Calculated properties

## Zn2CaN2 (P-3m1, No. 164)
vdW-DF-cx results
calculated band gap: 0.81 eV
experimental value: band gap = 1.8 eV (trigonal P-3m1, powder, 300 K, diffuse reflectance)

## MgCu2-type Al2Gd
RPBE results
formation energy: -0.52 eV per atom

## MgGa2S4 (C2/c)
r2SCANh results
remark: of the electrons alone, at long wavelengths
refractive index: 2.23
birefringence: 0.0754

## AlVTe2O8 (P21/c)
r2SCAN+rVV10 results
lattice constant a: 7.846 Å
lattice constant b: 4.800 Å
lattice constant c: 17.574 Å
cell angle β: 113.23 degrees
experimental value: a = 7.935 Å (298 K, X-ray diffraction, on the paper's own axes)

## Ni3Si (Pm-3m)
revPBE+D3 results
lattice constant a: 3.446 Å
experimental value: a = 3.504 Å

## cubic BaZrO3 (Pm-3m)
r2SCAN0 results
lattice constant a: 4.184 Å
experimental value: a = 4.19 Å (cubic perovskite, 295 K, powder XRD)

## KAg2PS4 (I-42m), on the r2SCAN structure
DD-r2SCANH with spin-orbit coupling results
calculated band gap: 2.83 eV
experimental value: optical gap = 2.92 eV (at an unstated temperature, from a Tauc plot)

## cubic elpasolite MnKCs2F6
LAK results
formation energy: -3.16 eV per atom

## Ce6Si4S17 (P-1), on the r2SCAN structure
B3LYP results
calculated least direct gap: 3.82 eV
experimental value: band gap = 2.56 eV (triclinic)

## cubic V4GaS8
r2SCAN0 results
bulk modulus: 65 GPa
experimental value: bulk modulus = 116.3 GPa (single crystal, 295 K, single-crystal synchrotron X-ray diffraction in a diamond anvil cell)

## palmierite-type V2Ba3O8
DFT (r2SCAN) results
cohesive energy: 6.08 eV per atom

## TaCl3 (C2/m)
SCAN results
spin moment of Ta: 0.00 μB

## Al2BeO4 (Pnma, No. 62)
vdW-DF-cx results
elastic constant C33: 494 GPa
elastic constant C44: 138 GPa
elastic constant C66: 140 GPa

## zabuyelite (Li2CO3) (C2/c, No. 15)
DFT (PBEsol) results
volume: 9.7 Å³ per atom
experimental value: volume = 9.88 Å³/atom (diffraction)

## NbCsB2O6 (Pmn2_1, No. 31)
r2SCAN0 results
formation energy: -2.75 eV per atom

## α-CoI2 (P-3m1)
optB88-vdW results
spin moment of Co: 1.24 μB

## Mn2Al3Si3O14H3 (P2_1/m, No. 11)
MS2 results
isotropic shear modulus: 80.4 GPa
isotropic Young's modulus: 203 GPa
isotropic Poisson's ratio: 0.264
elastic constant C11: 228 GPa
elastic constant C12: 93.9 GPa
elastic constant C13: 88.4 GPa

## Cd3Cs2Te4 (Ibam, No. 72)
rev-vdW-DF2 results
lattice constant a: 6.744 Å
lattice constant b: 13.199 Å
lattice constant c: 15.436 Å
experimental value: a = 6.667, b = 13.01, c = 15.39 Å (diffraction, on the paper's own axes)

## Ba3MgNb2O9 (P-3m1)
r2SCAN+D3 results
formation energy: -3.26 eV per atom

## D019 Mn3Ge
DFT (PBEsol) results
spin moment of Mn: 1.69 μB
experimental value: ordered moment = 2.5 μB (for Mn, roughly, at 100 K, by neutron diffraction, on a powder)

## B3 BeTe, on the r2SCAN structure
evGW0 results
calculated band gap: 3.34 eV
experimental value: band gap = 2.8 eV

## AuRbI3 (C2/m, No. 12)
revPBE results
remark: it relaxed far from the starting structure
volume: 54.5 Å³ per atom
experimental value: volume = 40.85 Å³/atom (295 K, diffraction)

## Na2Ti3O7 (P21/m)
HSEsol results
formation energy: -2.96 eV per atom
experimental value: formation enthalpy = -3489.5 kJ/mol (298 K)

## zinc-blende AlAs (F-43m)
PET-OMAD, harmonic, on a structure that the potential relaxed and DFT didn't results
TO phonon at Γ: 350 cm⁻¹
experimental value: zone-centre TO phonon = 360.9 cm⁻¹ (Raman)